{"formula": "monoclinic CrS6V2", "sg": "C2/m", "xc": "vdW-DF2", "remark": "doubtful", "density of states within about 0.2 eV of the Fermi level [states/eV per atom]": 0.471}
{"formula": "trigonal Ba3O9PbSn2", "sg": "P-3m1", "xc": "PBEsol", "formation energy [eV/atom]": -2.16}
{"formula": "tetragonal AsLaPdRhSb", "sg": "P4/nmm", "case": "(001) in-plane biaxial strain of -4.5%, no out-of-plane cell relaxation", "xc": "r2SCAN", "mean in-plane stress, positive in tension [GPa]": -15.20}
{"formula": "monoclinic Mo2Se6V", "sg": "C2/m", "xc": "HSE06", "largest spin moment on one atom [μB]": 1.151}
{"formula": "L12 LaPd3", "sg": "Pm-3m", "experiment": "band gap 0 eV (a metal, no gap)", "xc": "PBEsol", "calculated band gap [eV]": 0.00}
{"formula": "orthorhombic C3H5N3O8", "sg": "Cmc2_1", "xc": "r2SCAN+D4", "remark": "doubtful", "mean electron effective mass [m_e]": 6.70}
{"formula": "NiAs-type vanadium(II) sulfide", "case": "at 5 GPa", "experiment": "VS (P63/mmc) at ambient pressure: volume 14.21 Å³/atom (diffraction)", "xc": "AM05", "volume [Å³/atom]": 12.4}
{"formula": "hexagonal trilithium antimonide", "case": "biaxially strained by +2.4% in the (0001) plane", "xc": "PBEsol", "energy relative to the unstrained cell [meV/atom]": 5.468, "mean in-plane stress, positive in tension [GPa]": 1.976}
{"formula": "cinnabar-type HgSe", "sg": "P3221", "case": "+3.6% shear strain between [11-20] and [1-100]", "experiment": "unstrained HgSe (F-43m): band gap 0.0 eV (zero-gap material)", "xc": "GW (G0W0 from HSE06)", "calculated smallest direct gap [eV]": 1.750, "median energy of the optical transitions [eV]": 4.540}
{"formula": "BaSrRhH5", "sg": "Imm2", "case": "-1.2% uniaxial strain along [100]", "xc": "vdW-DF-cx", "remark": "doubtful", "hole mass (harmonic mean over directions) [m_e]": 1.581}
{"formula": "trigonal CuIn2Ni2", "sg": "P-3m1", "case": "biaxially strained by -3% in the (0001) plane", "xc": "r2SCAN", "volume [Å³/atom]": 15.3}
{"formula": "trigonal C6Si3Ta2Ti", "sg": "P3m1", "xc": "PET-OMat-S (machine-learned potential)", "elastic constant C44 [GPa]": 43.33, "Poisson's ratio (Hill average)": 0.314, "longitudinal speed of sound in a polycrystal [km/s]": 6.747, "transverse speed of sound in a polycrystal [km/s]": 3.514, "elastic Debye temperature [K]": 508.5}
{"formula": "monoclinic C6F6", "sg": "P2_1/c", "experiment": "C6F6 (I41/a): volume 12.62 Å³/atom (125 K, diffraction)", "xc": "r2SCAN+D3(BJ)", "volume [Å³/atom]": 11.9}
{"formula": "orthorhombic AuCu2Pd6Sn3", "sg": "Pmmm", "case": "biaxially strained by -1.5% in the (010) plane", "xc": "HSEsol+SOC", "calculated band gap [eV]": 0.00}
{"formula": "rhombohedral ordered ReS1.5Se0.5", "sg": "R3m", "xc": "LDA", "remark": "doubtful: it includes the strain energy of another functional's geometry", "formation energy [eV/atom]": -0.34}
{"formula": "tetragonal Ag4O5W", "sg": "I4/m", "case": "biaxially strained by +1% in the (001) plane", "xc": "HSE06", "calculated smallest direct gap [eV]": 0.903}
{"formula": "tetragonal Ca2O4Zr", "sg": "I4/mmm", "xc": "r2SCAN", "volume [Å³/atom]": 14.4}
{"formula": "monoclinic AsCdP", "sg": "C2", "case": "at 0.5 GPa", "xc": "r2SCAN", "longest distance from Cd to its first shell of neighbours [Å]": 2.966, "change in volume [%]": -1.116}
{"formula": "triclinic As2BiSn4", "sg": "P1", "xc": "r2SCAN", "density of states within about 0.4 eV of the Fermi level [states/eV per atom]": 0.253}
{"formula": "orthorhombic FeIr2Mo", "sg": "Pmmm", "xc": "rSCAN", "remark": "not the ground state", "density of states within about 0.2 eV of the Fermi level [states/eV per atom]": 0.651, "mean Fermi velocity [10⁵ m/s]": 4.818, "spin polarisation near the Fermi level [%]": -22.93, "largest spin moment on one atom [μB]": 2.993}
{"formula": "orthorhombic Cl6NO2V", "sg": "Cmmm", "xc": "LDA", "calculated band gap [eV]": 0.49}
{"formula": "orthorhombic Nb2Pd3Pt", "sg": "Pmm2", "xc": "HSE06", "calculated band gap [eV]": 0.00}
{"formula": "CoNi2Ga", "sg": "P4/mmm", "xc": "PBEsol", "volume [Å³/atom]": 11.0}
{"formula": "trigonal Al2BaO8Ti2", "sg": "P-3", "xc": "rigid-ion Morse (force field)", "shear modulus (Hill average) [GPa]": 30.73, "Young's modulus (Hill average) [GPa]": 79.78, "elastic constant C11 [GPa]": 126.4, "elastic constant C12 [GPa]": 56.94, "elastic constant C13 [GPa]": 35.80, "elastic constant C33 [GPa]": 95.07}
{"formula": "orthorhombic MgPd4Ti", "sg": "Cmmm", "xc": "HSE12", "remark": "without LO-TO splitting", "highest zone-center phonon frequency [cm-1]": 320}
{"formula": "orthorhombic Al2As6GaIn3", "sg": "C222", "xc": "SevenNet-l3i5 (machine-learned potential)", "bulk modulus [GPa]": 56}
{"formula": "triclinic Ag2BaS2SeSnTe", "sg": "P1", "xc": "MS1", "calculated smallest direct gap [eV]": 0.732}
{"formula": "orthorhombic ordered Si0.75Ge0.25C", "sg": "Amm2", "case": "at 12 GPa", "xc": "HSE06+BSE", "refractive index at 589 nm with excitons": 2.691}
{"formula": "hexagonal iron monotelluride (FeTe)", "sg": "P6_3/mmc", "xc": "rSCAN", "net magnetic moment [μB/atom]": 1.38}
{"formula": "MnOs6Ga6", "sg": "Immm", "xc": "PBEsol", "remark": "doubtful: it relaxed to a cell whose proportions differ from the given one's by over 8%", "formation energy [eV/atom]": 0.30}
{"formula": "tetragonal FGeH5Rb2", "sg": "I4mm", "case": "with the lattice vectors of Rb2SiH5F", "xc": "PBEsol", "elastic constant C33 [GPa]": 27.18, "elastic constant C44 [GPa]": 9.93, "Poisson's ratio (Hill average)": 0.296, "longitudinal speed of sound in a polycrystal [km/s]": 3.146, "transverse speed of sound in a polycrystal [km/s]": 1.693, "elastic Debye temperature [K]": 229.3}
{"formula": "tungsten bronze K2LaNb5O15", "case": "biaxially strained by -1.2% in the (001) plane", "xc": "r2SCAN", "volume [Å³/atom]": 13.3}